With GAM, we obtain for the (100) surface of SrPdAuSi$_{2}$ [#119] (4.3 Å film) (remark: doubtful) a work function of 3.6 eV. Measurements on AgGaTe2 (I-42d) find a volume of 29.51 Å³/atom (diffraction). With HSE06, we obtain for AgGaTe$_{2}$ [#14] a volume of 31 Å³ per atom. With HSE06, we obtain for a neutral In vacancy (site 1 of 2) in ScIn$_{4}$GaN$_{6}$ [#143] (36-atom cell) a theoretical widest gap near the Fermi level of 1.214 eV, a theoretical gap between filled and empty levels of 1.214 eV, a net spin moment of the cell of 3 μB and a largest spin moment on one atom of 0.752 μB. Calculations on the (11-20) surface of LaCu2InO4 [P-3m1] (3.6 Å film) with HSE12s+SOC yield an electron affinity of 2.6 eV.